DFT results

According to GGA-PBEsol, Pb₂HgSTe₂ in I4/mmm, No. 139 has an electronic DOS in a window of about ±0.2 eV centered on the Fermi energy of 0.116 states/eV per atom.
At the GGA-PBEsol level, Ta₅Al in C2/m, No. 12 (6 GPa) shows an atomic volume of 16.9 Å³ per atom.
According to GGA-PBEsol, Fe₃Ir in P4/mmm, No. 123 has a bulk modulus B of 226 GPa.
According to r²SCAN, In2Al6AsPSb6 in Cm (-4.5% biaxial strain in the (001) plane) has an E_strained − E_unstrained of 47.95 meV per atom and a mean in-plane stress (negative in compression) of -6.262 GPa.
At the TM level, VSe in P6₃/mmc, No. 194 (ε_[11̄00] = +2.4%, uniaxial) (remark: not the ground state) shows a magnetization M of 1.38 Bohr magnetons per atom.
At the r²SCAN level, La₃CuN₃ in P4/mmm, No. 123 shows a C33 of 271.4 GPa, a C44 of 49.14 GPa, a Hill-averaged Poisson ratio of 0.278, a longitudinal sound speed in the polycrystalline material of 5.418 km/s, a shear sound speed (polycrystalline) of 3.006 km/s and a Debye temperature from elastic constants of 382.2 K.
According to PBEsol0, thortveitite-type Mg₂As₂O₇ has an energy at which optical absorption first reaches 10 per micrometre of 7.129 eV, a reflectance R at λ = 589 nm of 6.273 %, a refractive index at 589 nm of 1.668, an absorption index k at 589 nm of 0.000, a refractive index at 193 nm of 1.908 and an absorption index k at 193 nm of 0.047.
At the HSE level, Ag in Fm3̄m, No. 225 (+1.5% equibiaxial strain in (110)) shows an atomic volume of 18.0 Å³ per atom. In experiments on unstrained Ag (Fm-3m), the volume is 17.05 Å³/atom (293 K, diffraction).
According to GGA-PBEsol, Hf₆CN₂ in P3̄1m, No. 162 (-1.5% equibiaxial strain in (101̄0)) has an atomic volume of 15.1 Å³ per atom.
At the WC level, Li₂PbGeS₃Se in Cmm2, No. 35 (Cm site ordering, fraction of unlike pairs = 44%) shows a CBM effective mass of 0.39 m_e.
At the r2SCAN+D3(BJ) level, C₁₀H₆N₂O₄ in P1̄, No. 2 (1.5 GPa) (remark: without LO-TO splitting) shows an ω_max(Γ) of 3296 cm^-1.
At the r2SCANh level, SnPt₂S₄Se₂ in P3m1, No. 156 shows a calculated E_g of 1.36 eV.
At the GGA-PBEsol level, Ag₂Al in Cmmm, No. 65 (ε_[010] = -0.5%, uniaxial) shows an electronic DOS in a window of about ±0.2 eV centered on the Fermi energy of 0.259 states/eV per atom.
According to PET-OMAD-S (machine-learned potential), BaMgAgGa in R3m, No. 160 has an atomic volume of 27.6 Å³ per atom.
According to r²SCAN, TaSi in Cmmm, No. 65 has a crystal density of 11.14 g/cc, an avg. NN distance r_NN of 2.585 Å, an a-axis length of 3.551 Å, a unit cell dimension b of 4.672 Å, a lattice constant c of 3.757 Å and an avg. NN distance at the Ta site (12 neighbors) of 2.839 Å.
According to PET-OMat-S (machine-learned potential), ordered Sn₀.₅Si₃.₅Ge₃C in R3m, No. 160 (+0.8% equibiaxial strain in (0001)) has an E_strained − E_unstrained of 1.361 meV per atom and a mean in-plane stress (negative in compression) of 1.386 GPa.
At the MS-PBEl level, PtMoO4 in P-1 (remark: doubtful: it includes the strain energy of another functional's geometry) shows an energy per atom referenced to the P2/c atomic arrangement of 0.93 meV per atom.
At the PBEsol+DMFT level, LuCu6S8 in Fm-3m shows a calculated E_g of 0.00 eV.
At the r²SCAN level, BiS₂ in C2/m, No. 12 (1 GPa) shows a CBM effective mass of 0.45 m_e.
According to PET-OMat-S (machine-learned potential), TiMoN in I4₁md, No. 109 has an atomic volume of 12.4 Å³ per atom.
At the BLYP level, Hf₄GaS₈ in F4̄3m, No. 216 shows an atomic volume of 24.6 Å³ per atom.
According to SevenNet-l3i5 (machine-learned potential), RbYIn2I6 in R3 (remark: doubtful: it relaxed to a cell whose proportions differ from the given one's by over 8%) has a G_H of 1.89 GPa, an E_VRH of 5.04 GPa, a C11 of 7.03 GPa, a C12 of 3.85 GPa, a C13 of 4.15 GPa and a C33 of 6.14 GPa.
At the r²SCAN level, Ag₂YGaGeO₆ in C2, No. 5 (3 GPa) shows an atomic volume of 13.6 Å³ per atom.
At the MACE-MPA-0 (machine-learned potential) level, MgAgInSe2S in P1 (P1 order with 56% unlike pairs) shows a ΔE_f of -0.71 eV/atom.